compound & symmetry & system & observed & method & remark & result \\
\hline
AlInO$_{3}$ & R3c & - & - & SevenNet-l3i5 (machine-learned potential) & - & C$_{44}$ 83.13 GPa \\
MgCa$_{3}$LiB$_{3}$N$_{6}$ & R$\bar{3}$m & - & - & PBEsol & - & computed minimum direct band gap 2.677 eV \\
perovskite MgNaF$_{3}$ & Pnma & - & - & r²SCAN & - & Debye temperature from elastic constants 574.4 K \\
AgK$_{5}$S$_{3}$ & P$\bar{6}$2m & (0001) in-plane biaxial strain of +1.5% & - & LDA & - & volume 31 Å³/atom \\
HfAl$_{2}$CaO$_{6}$ & P4/mmm & - & - & HSE06@PBE & - & computed band gap E$_{g}$ 4.0 eV \\
In$_{2}$CdSe$_{2}$Te$_{2}$ & C2 & +1.5% [100] uniaxial strain & - & PBEsol+D3(BJ) & - & reciprocal of the direction-averaged inverse hole effective mass 0.139 mₑ; ΔE vs. the undeformed cell 1.682 meV per atom; axial stress under uniaxial loading (tensile positive) 0.815 GPa \\
RbO3Br & R3m & - & - & PBEsol & - & computed band gap E$_{g}$ 3.7 eV \\
Ge3Si5 & R3m & - & - & PBE & - & unit cell dimension a 3.938 Å; cell length c 38.55 Å; mass density 3.449 g/cm3; mean NN distance 2.390 Å \\
TiLuSO$_{6}$ & P312 & - & - & MACE-MPA-0 (machine-learned potential) & without LO-TO splitting & highest Γ-point phonon frequency 674 cm⁻¹ \\
MgZnO2 & P4/mmm & - & Mg0.5Zn0.5O (alloy): band gap 4.5 eV (film, metastable solid solution) & r²SCAN & - & computed band gap E$_{g}$ 2.3 eV \\
ordered Sn$_{0.5}$Ge$_{0.5}$SSe & Pm & +1.6% [001] uniaxial strain & - & LDA & doubtful: the gap is so narrow that the bands may be crossed or inverted & computed band gap E$_{g}$ 0.1 eV \\
Al$_{2}$B$_{2}$N$_{3}$P & Pmm2 & - & - & LDA & doubtful: it includes the strain energy of another functional's geometry & formation enthalpy -0.6 eV/atom \\
Ba2CeMoO6 & P4/mmm & - & - & PBEsol & - & formation enthalpy -2.8 eV/atom \\
ordered Hf$_{0.8}$Zr$_{0.2}$Se$_{2}$ & P$\bar{3}$m1 & - & - & MACE-MPA-0+D3(BJ) (machine-learned potential) & - & formation enthalpy -1.4 eV/atom \\
ordered Ga$_{0.75}$Al$_{0.25}$P & Cm & (001) in-plane biaxial strain of -1.5% & - & PBE & doubtful & effective mass of electrons 0.20 mₑ \\
Nb$_{4}$CP$_{3}$ & P3m1 & - & - & LDA & - & volume 14 Å³/atom \\
ReMo$_{2}$S$_{6}$ & P3m1 & pressurized to 2 GPa & - & PBE+D3(BJ) & - & volume 17 Å³/atom \\
ordered Hf$_{0.5}$Ti$_{0.5}$VO$_{4}$ & C222 & - & - & MACE-MPA-0 (machine-learned potential) & - & volume 12 Å³/atom \\
Ga$_{2}$InScO$_{6}$ & P$\bar{3}$m1 & - & - & SevenNet-0 (machine-learned potential) & - & compression modulus 168 GPa \\
NiZrSi$_{2}$ & Pmn2$_{1}$ & (100) in-plane biaxial strain of +1.5% & - & r²SCAN & - & DOS within ~0.2 eV of E$_{F}$ 0.265 states/eV per atom \\
MoZrP & P$\bar{6}$2m & (0001) in-plane biaxial strain of +0.8% & - & PBEsol & - & D(E$_{F}$) 0.431 states/eV per atom; ΔE vs. the undeformed cell 2.400 meV per atom; avg. in-plane stress (+ = tension) 3.227 GPa \\
Al$_{2}$InN$_{3}$ & P3m1 & (0001) in-plane biaxial strain of -4.5% & - & PBEsol & without LO-TO splitting & highest Γ-point phonon frequency 829 cm⁻¹ \\
SnHfSi$_{2}$O$_{8}$ & Pmmm & - & - & TASK & - & effective mass of electrons 0.47 mₑ \\
defect chalcopyrite Ga$_{2}$CdSe$_{4}$ & - & +2% biaxial strain in (110), no Poisson relaxation & - & PBEsol & - & reciprocal of the direction-averaged inverse hole effective mass 0.290 mₑ; ΔE vs. the undeformed cell 4.830 meV per atom; avg. in-plane stress (+ = tension) 1.647 GPa \\
ordered Ga$_{0.875}$Al$_{0.125}$P$_{0.75}$Sb$_{0.25}$ & Pm & - & - & GFN1-xTB (tight binding) & - & volume 24 Å³/atom \\
Ru$_{2}$SnPb$_{3}$O$_{9}$ & P4/mmm & - & - & vdW-DF2 & - & net magnetic moment μ 0.2 μB per atom \\
GaAlYN$_{3}$ & P3m1 & fixed YScGaN$_{3}$ cell & - & PBE & - & reciprocal of the direction-averaged inverse hole effective mass 0.490 mₑ \\
wurtzite InSb & - & - & InSb (F-43m): volume 34.12 Å³/atom (diffraction) & MACE-MPA-0+D3(BJ) (machine-learned potential) & - & volume 35 Å³/atom \\
TaTiC$_{2}$ & Pmmn & +3% [001]/[100] shear strain & - & r2SCAN+rVV10 & - & DOS within ~0.2 eV of E$_{F}$ 0.284 states/eV per atom; ΔE vs. the undeformed cell 7.736 meV per atom; τ$_{shear}$ 7.718 GPa \\
NaCl-type SnSb & - & (001) in-plane biaxial strain of +0.8% & - & PBE+D3(BJ) & - & DOS within ~0.2 eV of E$_{F}$ 0.456 states/eV per atom; average electron speed at the Fermi level 13.33 10⁵ m/s; ΔE vs. the undeformed cell 1.773 meV per atom; avg. in-plane stress (+ = tension) 1.168 GPa \\
Al$_{5}$CuCo & Cm & (010) in-plane biaxial strain of -0.5% & - & PBEsol & - & distance from aluminum to the furthest atom in its first coordination sphere 3.003 Å; lattice strain Δd/d$_{0}$ of the (010) planes 0.602 % \\
Pd6GeSi2 & P-62m & - & - & MACE-MPA-0 (machine-learned potential) & without LO-TO splitting & highest Γ-point phonon frequency 341 cm⁻¹ \\